First-principles data

According to GGA-PBEsol, Zr2Au intermetallic [I4/mmm, No. 139] has a volume of 20.5 Å³/atom. In experiments on it, the volume is 20.52 Å³/atom (diffraction).

According to r2SCAN meta-GGA, MoOSe [P213, No. 198] has a volume of 14.7 Å³/atom.